Calculated properties

Crystal, Space group, System, expt., Theory, Formation energy [eV per atom]
potassium beryllium phosphate, P63, -, -, r2SCAN, -2.7
GdRu4Si4, P4/nmm, -, -, r2SCAN, -0.8
PdGeF8, Imm2, -, -, PBE, -1.7
HfIrB, P213, NM calculation, -, PBE, -0.7
Co2TaSn, I4/mmm, -, -, PBE, -0.1
pyrite copper ditelluride, -, -, -, r2SCAN, 0.0
ScCrRh6C, F-43m, -, -, PBE, -0.3
Cs2NaMoCl6, R3, -, -, r2SCAN+U+rVV10, -1.9
BaPd2GeP, P4/nmm, -, -, r2SCAN, -0.8
ScZrGe, I4/mmm, -, -, r2SCAN, -0.7
Fe2CoPdN, P4/mmm, -, -, r2SCAN, 0.0
La2ThFeSb6, C2, -, -, r2SCAN, -0.9
NdRhSi, I41md, -, -, r2SCAN, -1.0
Ta3Ni, I-4, -, -, PBE, -0.1
Li2Mg3Te4, P-42m, -, -, HSEsol, -1.0
Sr3Au, R-3, -, -, r2SCAN, -0.4
Cu4Rh5O10, C2/m, -, -, r2SCAN, -0.8
La2MgO4, P42/ncm, -, -, r2SCAN, -3.4
LiMg6GaO8, Fm-3m, -, -, HSE06, -2.6
La3HfSb5, P63/mcm, NM calculation, -, r2SCAN+rVV10, -1.2
V3PtB4, Pmmm, -, -, PBE, -0.7
BaPbV2O6, I4mm, -, -, r2SCAN+U, -2.5
CaLu4CoO8, Pmc21, -, -, r2SCAN+U, -3.4
La2Sc3Ta4N11, C2/m, NM calculation, -, PBE, -1.4
Ruddlesden-Popper SrLa2Al2O7, I4/mmm, -, -, PBE0, -3.4
NbS4, C2/m, NM calculation, -, HSEsol, -0.8
La2MgPdO6, P21/c, -, -, PBE, -2.4
Cs2PdS2, Immm, -, -, optB86b-vdW, -1.0
vanadium nitride, P63/mmc, -, VN (Fm-3m): formation enthalpy = -217.2 kJ/mol (298 K), PBE, -1.0
C15 YIr2, -, -, "formation enthalpy = -178 kJ/mol (give or take 0.029, by direct-synthesis calorimetry)", PBE, -0.8
FeRh2BO6, Pnma, -, -, r2SCAN+U, -1.6
Zr10Fe10Si10H9, P-4, -, -, PBEsol, -0.7